First-principles data

Task: estimate the PET-MAD-S 1.6 (machine-learned potential) result for SbBPAs in R3m.
Answer: K0 60 GPa

Task: estimate the DFT-PBEsol result for Al₂CuIr in P4/mmm.
Answer: K0 181 GPa

Task: estimate the GFN1-xTB (tight binding) result for Zr₂SeS in Imm2.
Answer: K0 59 GPa

Q: What does Stillinger-Weber (force field) give for Hg₃CdS₂Se₂ in P3m1?
A: The K0 is 59 GPa.

Task: estimate the DFT-PBEsol result for AlGaAsSb in Pmm2.
Answer: K0 60 GPa

Q: What does MACE-MPA-0 (machine-learned potential) give for TaNbN2 in P-6?
A: The K0 is 354 GPa.

Q: What does GFN1-xTB (tight binding) give for B3AlP3As in P3m1?
A: The K0 is 121 GPa.

Task: estimate the DFT-PBEsol result for PbMg in R3̄m.
Answer: K0 41 GPa

Q: What does SevenNet-l3i5 (machine-learned potential) give for Mg₃CaO₈ in R3̄?
A: The K0 is 104 GPa.

Q: What does DFT-PBE give for Sb in P6/mmm (at 1 GPa)?
A: The K0 is 61 GPa.
Experiment gives Sb (R-3m) a bulk modulus of 39.7 GPa (298 K, high-pressure X-ray diffraction).

Task: estimate the DFT-PBEsol result for rock-salt HfN.
Answer: K0 292 GPa
When it is measured, the bulk modulus is 306 GPa (rock salt).

Task: estimate the PET-MAD-S 1.6 (machine-learned potential) result for ZnCdTe₂ in I4̄2d.
Answer: K0 42 GPa

Q: What does DFT-PBEsol give for TiSiN2O in Cc?
A: The K0 is 108 GPa.

Task: estimate the PET-MAD-S 1.6 (machine-learned potential) result for Al₂W₃Ti₃C₄ in P3̄m1.
Answer: K0 187 GPa

Task: estimate the MACE-MPA-0 (machine-learned potential) result for Al₂Sc₂YN₅ in R3̄m.
Answer: K0 203 GPa

Task: estimate the PET-OMAD-S+D3(BJ) (machine-learned potential) result for Sc₂YN₃ in P3̄m1.
Answer: K0 198 GPa